First-principles data

With r²SCAN, we obtain for trigonal Al<sub>5</sub>GaAs<sub>6</sub> (No. 157) a bulk modulus K of 75 GPa. Calculations on trigonal W<sub>2</sub>MoReS<sub>8</sub> (No. 156) (-2.4% uniaxial strain parallel to [11-20]) with PBE+D3(BJ) yield a mean atomic volume of 16.9 Å3/atom. Calculations on w-boron nitride (under biaxial strain of -0.75% in the (0001) plane) with B3PW91 yield a calculated direct gap E<sub>g</sub>,dir of 10.29 eV. In the lab, BN (hexagonal (h-BN), P63/mmc) shows a smallest direct gap of 6.4 eV (film, 300 K, photocurrent spectroscopy). With PET-MAD-S 1.6 (machine-learned potential), we obtain for monoclinic IrPt<sub>2</sub>Ni<sub>5</sub>Si<sub>8</sub> (No. 6) (under biaxial strain of -1.2% in the (001) plane) a strain energy of 4.014 meV atom⁻¹ and an average in-plane stress (σ<sub>xx</sub> + σ<sub>yy</sub>)/2 (tensile > 0) of -4.175 GPa.